PBEsol gives La2YLuO6 (space group P3m1) (-1% biaxial strain in the (0001) plane) (remark: doubtful) a hole mass (harmonic mean over directions) of 3.958 m_e. PBE gives YSc₂Al₃N₆ (space group C2, monoclinic) a calculated band gap of 0.90 eV. r2SCAN gives RbInS₂ (space group I4/mcm, tetragonal) a lowest optical phonon at the zone centre (negative if imaginary) of 62.28 cm⁻¹, a mean electronic relative permittivity of 4.355, a long-wavelength refractive index (mean over directions) of 2.087 and a birefringence (extraordinary less ordinary index) of 0.281. PET-OMat-S (machine-learned potential) predicts that Ni₃Ag₃Al₂ (space group Pmm2, orthorhombic) (under biaxial strain of -1% in the (001) plane) has an energy relative to the unstrained cell of 1.277 meV/atom and a mean in-plane stress, positive in tension of -1.441 GPa. PBEsol gives GaInAl₂O₆ (space group P3̄m1, trigonal) (remark: without LO-TO splitting) a top optical phonon of 744 cm-1. As measured, unstrained Cs2AgInCl6 (cubic double perovskite (elpasolite), Fm-3m) has a = 10.481 Å (powder XRD). PBEsol gives Cs2AgInCl6 double perovskite (space group Fm-3m) (+1% uniaxial strain along [111]) a lattice constant a of 10.39 Å, a density of 4.151 g/cm³, a mean distance to the nearest neighbour of 2.771 Å, a shortest distance from Ag to its first shell of neighbours of 2.662 Å, a longest distance from Ag to its first shell of neighbours of 2.662 Å and a mean transverse strain of -0.339 %. PBE gives Ba₃ZrTi₂O₉ (space group Pmm2, orthorhombic) an energy of formation of -3.19 eV/atom. HSE06 gives TiSi₂O₆ (space group C222, orthorhombic) a calculated band gap of 5.86 eV.